First-principles data

Pt4Se (P-421c) / PBEsol / theoretical density 18.04 g cm⁻³ / mean nearest-neighbour (NN) spacing 2.535 angstrom / length of lattice vector a 5.433 angstrom / c 5.360 angstrom / mean Pt-site bond distance (CN = 12) 2.899 angstrom
C4H7BrINS2 (Cc) / rVV10 (remark: doubtful) / electron effective mass 6.70 m_e
EuI2 (Pnma) / PBEsol / magnetic moment per atom 2.33 μ_B/atom
CrCs4S4 (I-42m) / MACE-MPA-0+D3(BJ) (machine-learned potential) / elastic stiffness coefficient c44 3.48 GPa / isotropic Poisson ratio (VRH) 0.314 / polycrystalline P-wave velocity 2.609 km/s / polycrystalline transverse sound velocity 1.359 km/s / Debye temperature from elastic wave velocities 136.7 K
Mg2Zn2STe3 (R3m) / DSH / calculated Eg^dir 2.018 eV
B2Fe5Pb (I4/mcm) / MS-B86bl (remark: doubtful: it includes the strain energy of another functional's geometry) / E_f 0.04 eV per atom
Kr (P63/mmc) / HSE06+D3 / calculated Eg^dir 8.649 eV; vs observed: Kr (Fm-3m): band gap 11.6 eV (exciton series limit in absorption and reflection)
F6PtRb2 (P-3m1) / rev-vdW-DF2 / E_f -2.24 eV per atom